{"compound": "tetragonal HfTi₃", "space_group": "P4/mmm, tetragonal", "system": "+2.25% shear strain between [110] and [001]", "method": "GGA-PBE", "mean nearest-neighbour distance [Å]": 2.901, "min. Ti–1NN distance [Å]": 2.869, "distance from Ti to its farthest first-shell neighbor [Å]": 3.079}
{"compound": "monoclinic GdTaO₄", "space_group": "P2/c, monoclinic", "method": "CHGNet 0.3.0 (machine-learned potential)", "mean atomic volume [Å^3/atom]": 13.0, "experiment": "volume 12.61 Å³/atom (diffraction)"}